{"formula": "monoclinic La1 P2 Sb1(0 1 0)", "sg": "Cm", "case": "15.9 Å thick film", "xc": "HSE06 hybrid DFT", "remark": "doubtful: the cells may differ in a second way, such as a distortion that only some of them made, so their differences needn't come from the stated change", "calculated smallest direct gap [eV]": 0.375}
{"formula": "orthorhombic ordered GeSe0.5Te0.5", "sg": "Pmc21", "case": "atomically thin sheet, 2-layer slab", "xc": "HSE06 hybrid DFT", "remark": "doubtful: the cells may differ in a second way, such as a distortion that only some of them made, so their differences needn't come from the stated change", "calculated smallest direct gap [eV]": 0.935}
{"formula": "trigonal Fe1 H6 Mg1 Rb2(11-20)", "sg": "P-3m1", "case": "11.9 Å thick film", "xc": "HSE12s", "calculated smallest direct gap [eV]": 2.885}
{"formula": "monoclinic Pb3 S4 Sn1(0 1 0)", "sg": "P21/m", "case": "4.1 Å thick film", "xc": "DFT-LDA", "calculated smallest direct gap [eV]": 1.491}
{"formula": "monoclinic Br2 S2 Zr1", "sg": "C2/m", "case": "atomically thin sheet, 3-layer slab", "xc": "HSE06+D3", "calculated smallest direct gap [eV]": 2.482}
{"formula": "monoclinic calcium wolframate (CaWO4)", "sg": "P2/c", "case": "(0 1 0) surface, 5.8 Å thick film", "xc": "MGGAC", "calculated smallest direct gap [eV]": 5.132}
{"formula": "orthorhombic Bi2 S1 Se2(0 1 0)", "sg": "Pnma", "case": "6.1 Å thick film", "xc": "HSE06 hybrid DFT", "calculated smallest direct gap [eV]": 2.054}
{"formula": "orthorhombic Br3 In1 Mg1(0 0 1)", "sg": "Pnma", "case": "7.6 Å thick film", "xc": "r2SCAN meta-GGA", "calculated smallest direct gap [eV]": 3.652}
{"formula": "orthorhombic Br2 Ca1 Cl1 In1(1 0 0)", "sg": "Cmcm", "case": "8.5 Å thick film", "xc": "HSE06 hybrid DFT", "calculated smallest direct gap [eV]": 3.563}
{"formula": "LiO", "sg": "Pnma", "case": "(001) surface, 9.2 Å film", "experimental value": "bulk LiO (P63/mmc): optical gap 3.0 eV (powder, 295 K, UV/Vis diffuse reflectance)", "xc": "HISS", "calculated smallest direct gap [eV]": 4.812}
{"formula": "monoclinic Cs1 F1 S2 Th1(0 1 0)", "sg": "P21/m", "case": "4.2 Å thick film", "xc": "DFT (PBEsol)", "calculated smallest direct gap [eV]": 2.611}
{"formula": "trigonal Ge1 I2 La2", "sg": "P-3m1", "case": "atomically thin sheet, 1-layer slab", "xc": "HISS", "calculated smallest direct gap [eV]": 0.957, "orientationally averaged effective hole mass (harmonic average) [m_e]": 0.593}
{"formula": "rhombohedral Al3 Rh1 S6", "sg": "R-3", "xc": "mBEEF", "calculated smallest direct gap [eV]": 1.615}
{"formula": "triclinic Cd1 Ge2 O5(0 1 0)", "sg": "P-1", "case": "9.9 Å thick film", "xc": "r2SCAN+D3(BJ)-ATM", "calculated smallest direct gap [eV]": 2.096}
{"formula": "monoclinic Cr1 La2 O6(0 0 1)", "sg": "C2/c", "case": "12.0 Å thick film", "experimental value": "bulk Cr1 La2 O6 (C2/c): band gap 2.39 eV (powder, diffuse reflectance absorption edge)", "xc": "HSE06 hybrid DFT", "calculated smallest direct gap [eV]": 3.321}
{"formula": "Cs2Rb2HgBi2", "sg": "R-3m", "xc": "r2SCAN+D3(BJ)-ATM", "calculated smallest direct gap [eV]": 0.868}